First-principles data

PBE run on TaMo (space group Cmmm), (010) surface, 11.6 Å film finished: theoretical bandgap energy = 0.00 eV
r²SCAN+rVV10 run on Sb2Se2SnTe2 (space group R3m) finished: theoretical bandgap energy = 0.17 eV
HSE06@PBE run on Cl6PbSi (space group C2) finished: theoretical bandgap energy = 4.42 eV
PBEsol run on Cd5S2Se2Te (space group I-4m2) finished: theoretical bandgap energy = 0.39 eV
HSE06 run on orthorhombic indium(II) sulfide (010) surface, 16.0 Å slab finished: theoretical bandgap energy = 0.00 eV; vs experimental value: bulk InS (Pnnm): band gap = 1.9 eV (single crystal, 300 K, optical measurements)
PBEsol run on ZrWC2 (space group P-6m2), (11-20) surface, 4.6 Å film finished: theoretical bandgap energy = 0.00 eV
HSE06@PBE run on α-cristobalite silicon(IV) oxide (100) surface, 10.2 Å slab finished: theoretical bandgap energy = 4.14 eV; vs experimental value: bulk SiO2 (quartz, P3121): band gap = 9.0 eV (approximate)
PBEsol run on L11 CoPt (11-20) surface, 6.7 Å slab finished: theoretical bandgap energy = 0.00 eV; vs experimental value: bulk CoPt (P4/mmm): band gap = 0 eV (metallic, no gap)
HSE06 run on Al2PAs (space group R3m), (11-20) surface, 5.9 Å film finished: theoretical bandgap energy = 0.94 eV
r²SCAN+rVV10 run on GeSiO4 (space group I41md), (110) surface, 4.3 Å film finished: theoretical bandgap energy = 3.96 eV
PBEsol run on Heusler Co2FeSi (110) surface, 5.9 Å slab finished: theoretical bandgap energy = 0.00 eV
LDA run on Co2ZnGe (space group Fm-3m), (110) surface, 6.0 Å film finished: theoretical bandgap energy = 0.00 eV